- Hf$_4$C$_3$N (Pm$\bar{3}$m), neutral O at an interstitial site, 32-atom supercell, referenced to the pure elements: DFT (PBEsol) energy of formation 0.7 eV
- LaAuSb2 (P4/nmm), (100) surface, 4.4 Å film: DFT-LDA (remark: doubtful) workfunction 4.4 eV
- CoNiBr4 (C2/m), sheet, 2 layers: rev-vdW-DF2 workfunction 6.0 eV
- ThGaSi (I$\bar{4}$m2): r2SCAN+D3(BJ)-ATM DOS near E$_F$ (about ±0.2 eV) 0.646 states/eV per atom
- Ga$_2$AlAs$_2$Sb (100) (Pmn2$_1$), slab thickness = 6.2 Å: DFT (PBEsol) electron affinity χ 4.9 eV
- ordered Ge$_{0.5}$Si$_{0.5}$O$_2$ (010) (Cmmm), slab thickness = 9.2 Å: DFT-LDA IP 7.7 eV
- W$_3$MoSSe$_7$ (P3m1), neutral S-on-Se antisite (site 7 of 7), 36-atom supercell, referenced to the pure elements: PET-OMat-S (machine-learned potential) (remark: doubtful: it includes the strain energy of another functional's geometry) energy of formation -0.5 eV
- Co$_5$Pd (R32), Ni atom occupying a Co lattice site (next to 9 Co and 3 Pd), 1 of 20 replaced: DFT (PBEsol) a-axis lattice constant 4.364 Å, c 12.17 Å, average bond length at the dopant site (12 nearest neighbors) 2.510 Å, relative change in mean atomic volume 0.034 %
- BN, nanosheet: HSE06 hybrid DFT IP 6.6 eV
- B1 VC, neutral vanadium vacancy, periodic cell with 32 atoms: DFT (PBEsol) DOS near E$_F$ (about ±0.4 eV) 0.489 states/eV per atom
- CsCaBr$_3$ (10$\bar{1}$0) (P6$_3$/mmc), slab thickness = 6.7 Å: r2SCAN meta-GGA IP 6.4 eV
- Cu2O (Pn-3m), (111) surface, 7.5 Å film: DFT (PBE) calculated minimum direct energy gap 0.540 eV; vs experimental value: bulk Cu2O (Pn-3m): band gap 2.1 eV (direct)
- Nb$_2$Cr$_2$CN (010) (P2$_1$/m), slab thickness = 7.6 Å: r2SCAN+rVV10 (remark: doubtful: it includes the strain energy of another functional's geometry) surface energy per unit area 3.2 J/m^2
- PbSiC$_2$ (P3m1): HSE06 hybrid DFT calculated maximum gap around the Fermi energy 0.783 eV, calculated gap between the highest occupied and lowest unoccupied levels 0.783 eV
- Al6P2As3Sb (Cm): r2SCAN meta-GGA hole effective mass m$_h$* harmonically averaged over directions 0.355 mₑ
- Fe$_2$B (I4/mcm): DFT (PBE) DOS near E$_F$ (about ±0.2 eV) 0.695 states/eV per atom, electron spin polarization in an energy window around E$_F$ -17.44 %, largest local magnetic moment (spin contribution) 1.929 Bohr magnetons; vs experimental value: ordered moment 1.9 μB (tetragonal CuAl2-type, for Fe)